Computed values

CoPdSi2 (cobalt palladium silicide) (P2_1), under uniaxial strain of -2.4% in the [100] direction by LDA => DOS within ~0.2 eV of EF 0.406 states/eV per atom, strain energy Es 3.823 meV atom⁻¹, applied uniaxial stress (σ > 0 for tension) -4.387 GPa
ordered Ge0.25Si0.75 (Pmn2_1), +1.5% (010) biaxial strain by PBEsol => softest optical mode frequency at q = 0 (negative if unstable) 96.18 1/cm
LiSrCrF6 (P-31c) by PBE+U => largest local spin magnetic moment μ_spin 2.910 Bohr magnetons
ordered BiI0.5Br0.5 (Cm) by HSE06@PBE => calculated smallest direct gap 0.832 eV; vs lab value: BiI0.5Br0.5 (alloy, C2/m): band gap = 0.1 eV (77 K, laser ARPES on cleaved)
ordered Ta0.5Nb0.5C (P-3m1) by PBE => atomic volume 11.2 Å³/atom
CSi3 (P3m1), under uniaxial strain of +1.2% in the [0001] direction by PBE => DOS within ~0.2 eV of EF 0.223 states/eV per atom, Fermi velocity averaged over the Fermi surface 5.183 10⁵ m/s, applied uniaxial stress (σ > 0 for tension) 3.001 GPa
Pb3ZrTi2O9 (lead zirconium titanium oxide) (Pm), +2% (010) biaxial strain by PBEsol (remark: doubtful) => longest center-to-vertex distance in the Ti coordination polyhedron 2.304 angstrom
wurtzite InN (P63mc) by r2SCAN (remark: without LO-TO splitting) => highest phonon wavenumber at q = 0 (without LO–TO splitting) 573 1/cm; vs lab value: InN (F-43m): highest zone-centre phonon = 457 cm⁻¹ (film, Raman scattering)
ordered ScGa0.5Al0.5O3 (P-6m2), under uniaxial strain of +1.2% in the [11-20] direction by PBEsol => atomic volume 10.7 Å³/atom
LaYAl2O6 (lanthanum yttrium aluminum oxide) (R32), uniaxially strained by -3% along [0001], zero transverse strain by PBE => average nearest-neighbour interatomic distance 1.988 angstrom, minimum distance from La to its nearest neighbors 2.404 angstrom, longest center-to-vertex distance in the La coordination polyhedron 2.404 angstrom
ordered MoS0.5Se1.5 (P-6m2) by MS2 => calculated smallest direct gap 0.905 eV
ordered Sc0.25Al0.25Ga0.5N (R3m) by MACE-MPA-0 (machine-learned potential) => softest optical mode frequency at q = 0 (negative if unstable) 99.29 1/cm
AgVSe2 (silver vanadium selenide) (R-3m) by PET-OMat-S (machine-learned potential) (remark: not the ground state) => E_f -0.35 eV per atom
Sn2GeSeTe2 (P-3m1), -1.6% biaxial strain in the (0001) plane by BLYP => atomic volume 31.4 Å³/atom
zinc-blende gallium(III) phosphide (F-43m), constrained to the AlP lattice by r2SCAN => calculated smallest direct gap 2.229 eV; vs lab value: unstrained GaP (F-43m): smallest direct gap = 2.78 eV (298 K, at zone centre)
CuAlTi2O6 (copper aluminum titanium oxide) (R3), uniaxially strained by -3% along [1-100], zero transverse strain by r2SCAN => strain energy Es 10.54 meV atom⁻¹, applied uniaxial stress (σ > 0 for tension) -11.77 GPa
Ruddlesden-Popper strontium orthostannate (I4/mmm), -1% (001) biaxial strain by CHGNet 0.3.0 (machine-learned potential) => atomic volume 15.2 Å³/atom
CdZn5S3Se3 (P3m1), +2.25% shear strain between [1-100] and [11-20] by optB88-vdW => me* 0.11 m_0
Pb2BiTaO6 (lead bismuth tantalum oxide) (R-3) by r2SCAN => me* 0.66 m_0
Hf3ZrO8 (Pmm2) by HSE06@PBE => calculated smallest direct gap 6.454 eV
Pt6GeSi2 (P31m), at 8 GPa by MS2 => atomic volume 14.1 Å³/atom
AsCaMn2P (P3m1) by MACE-MPA-0 (machine-learned potential) => softest optical mode frequency at q = 0 (negative if unstable) 116.9 1/cm
MgS (Fm-3m), on the lattice of MgSe by PBE+SOC => bulk modulus K 36 GPa; vs lab value: unstrained MgS (Fm-3m): bulk modulus = 78.9 GPa
HfTiN2 (P4/mmm) by PET-MAD-S 1.6 (machine-learned potential) (remark: without LO-TO splitting) => highest phonon wavenumber at q = 0 (without LO–TO splitting) 545 1/cm
S4Se2W3, free-standing 2D crystal, +1.2% in-plane biaxial strain by HSE06@PBE => calculated smallest direct gap 2.123 eV
NbRuCuAl (Pmmm) by PBEsol => atomic volume 14.2 Å³/atom
PSe3Sn (P2_1/c) by PBE => hole effective mass (harmonic mean over directions) 0.826 m_0
TiOCl (titanium(III) oxychloride), free-standing 2D crystal, constrained to the VOCl lattice by PBE => DOS within ~0.2 eV of EF 0.460 states/eV per atom
Ge2SiC (P3m1), at 1.5 GPa by GFN1-xTB (tight binding) => atomic volume 17.5 Å³/atom
ordered Ba0.5Sr0.5TiO3 (P4/mmm), under uniaxial strain of +1.5% in the [001] direction by PBE (remark: without LO-TO splitting) => highest phonon wavenumber at q = 0 (without LO–TO splitting) 646 1/cm
Ni-Ag compound NiAg3 (Pm-3m), constrained to the PtAg3 lattice by PBEsol => total magnetic moment per atom 0.00 Bohr magnetons per atom
PdPtS2Se2, free-standing 2D crystal, uniaxially strained by +2.25% along a shortest lattice vector by PBEsol => transverse in-plane strain ε_trans -0.094 %